Calculations on Li2PbTiO4 (space group I-4m2) (at 6 GPa) with GLLB-SC (remark: doubtful) yield an electron band mass of 1.02 m0.

Calculations on hexagonal WNbS2Se2 (space group P-6m2) (+1% equibiaxial strain in (0001)) with PBE+D3(BJ) yield an ε_zz (z normal to the (0001) plane) of -0.309 %.

With DFT (PBE), we obtain for a free-standing 2D crystal of SnSe2 (in-plane ε_xx = ε_yy = +2.4%) an E(ε) − E(0) of 10.53 meV per atom and an average in-plane stress (tensile positive) of 1.559 N/m.

Measurements on HAlO2 (phase not stated) find a refractive index of 1.65 (at 589 nm, mean index; made by steam hydration of Al2O3; neither diaspore nor boehmite). With DFT (PBEsol), we obtain for HAlO2 (space group Pmn21) a minimum optical phonon frequency ω_min at the Γ point (imaginary modes negative) of 275.4 cm-1, a ⟨ε_∞⟩ of 3.242 and a n_avg (long-wavelength limit, mean over directions) of 1.800.

With DFT (PBEsol), we obtain for cubic NbLi3S4 (space group P-43m) a hole effective mass m_h* harmonically averaged over directions of 1.997 m0.

With DFT (PBEsol), we obtain for Cr2VWMn4 (space group R-3m) (+2.25% biaxial strain in the (0001) plane) an a-axis length of 4.111 Å, a cell length c of 19.34 Å, a ρ of 9.829 g/cm^3, a mean nearest-neighbour (NN) spacing of 2.369 Å, a shortest V–neighbor distance in the first coordination shell of 2.385 Å and a longest V bond length in the first coordination shell of 2.493 Å.

Calculations on trigonal ZnCdMgTe3 (space group P3m1) with DFT (PBEsol) yield a hole effective mass m_h* harmonically averaged over directions of 0.209 m0.

With DFT (PBEsol), we obtain for monoclinic SnSi3CGe3 (space group Cm) (+0.5% equibiaxial strain in (100)) an a-axis length of 12.54 Å, a lattice parameter b of 3.854 Å, a cell length c of 6.667 Å, a ρ of 4.528 g/cm^3, a mean nearest-neighbour (NN) spacing of 2.191 Å and a shortest Sn–neighbor distance in the first coordination shell of 2.302 Å.

Experimentally, SnO2 (P42/mnm) has a band gap of 3.8 eV (rutile, powder, UV-vis-NIR diffuse reflectance). Calculations on rutile SnO2 (space group P42/mnm) with HSE06@PBE yield a calculated minimum direct band gap of 2.715 eV.

With PET-OMAD-S (machine-learned potential), we obtain for trigonal Ga5InNAs5 (space group P3m1) a single-crystal elastic constant C44 of 30.50 GPa, a ν_VRH of 0.358, a Vickers hardness (empirical model) of 3.220 GPa, a longitudinal wave velocity of the polycrystalline aggregate of 4.203 km/s, a polycrystalline transverse sound velocity of 1.978 km/s and a Debye characteristic temperature from elastic data of 237.9 K.

Calculations on orthorhombic ordered Mg0.875Zn0.125Se (space group Cmmm) with r2SCAN meta-GGA yield a calculated minimum direct band gap of 1.803 eV.

Calculations on orthorhombic ordered Ta0.25Nb0.75W (space group Cmmm) (shear strain of +4.5% between the [001] and [010] directions) with WC yield a DOS within ~0.2 eV of E_F of 0.685 states/eV per atom.